{"compound": "Ca₂MnPt₄Si₃", "space_group": "P-4m2", "method": "r2SCAN meta-GGA", "bulk modulus B [GPa]": 130}
{"compound": "LaMg₆Zn₆", "space_group": "Immm", "method": "r2SCAN meta-GGA", "bulk modulus B [GPa]": 59}
{"compound": "Pt₃RuSc₄", "space_group": "P4/mmm", "method": "r2SCAN meta-GGA", "bulk modulus B [GPa]": 152}
{"compound": "YbVO4", "space_group": "I41/amd", "method": "r2SCAN meta-GGA", "bulk modulus B [GPa]": 146, "experiment": "bulk modulus = 141 GPa (powder, high-pressure X-ray diffraction in methanol-ethanol)"}